| compound | space group | functional | Ru spin magnetic moment ms [μ_B] | lab value |
|---|---|---|---|---|
| orthorhombic Ru3Ba4O10 | Cmce | PBE+D3 | 0.78 | ordered moment = 1 μB (for Ru, neutron powder diffraction) |
| K2NiF4-type SRO214 | - | AM05 | 0.16 | - |
| tetragonal ruthenium oxide | P4_2/mnm | r2SCAN | 0.75 | - |
| B2 GaRu | Pm-3m | PBE+D3 | 0.00 | - |
| 9R-BaRuO3 | R-3m | SCAN | 0.86 | - |